crystal	space group	method	result	experiment
GaInBa	P-6m2, no. 187	r²SCAN	mean Bader basin volume (Ba) 31.1 Å³; mean Bader basin volume (In) 35.5 Å³; mean Bader basin volume (Ga) 31.4 Å³	-
hexagonal perovskite cesium copper trichloride	P6122, no. 178	r²SCAN+rVV10	shear modulus 10.6 GPa; Young's modulus 27.0 GPa; Poisson ratio 0.27; density 3.81 g/cm³; hydrostatic bulk modulus 19.3 GPa; universal anisotropy index 0.62	bulk modulus 17 GPa (distorted hexagonal perovskite, 300 K, synchrotron powder XRD in diamond anvil cell)
Fe2NaKCl8	C2/m, no. 12	r²SCAN+U+rVV10	nearest neighbours (Fe–Cl) 2.19 Å; nearest neighbours (Na–Cl) 2.73 Å; nearest neighbours (K–Cl) 3.14 Å	-
In2AuBa2	C2/m, no. 12	r²SCAN	states at the Fermi level 0.75 per eV per atom	-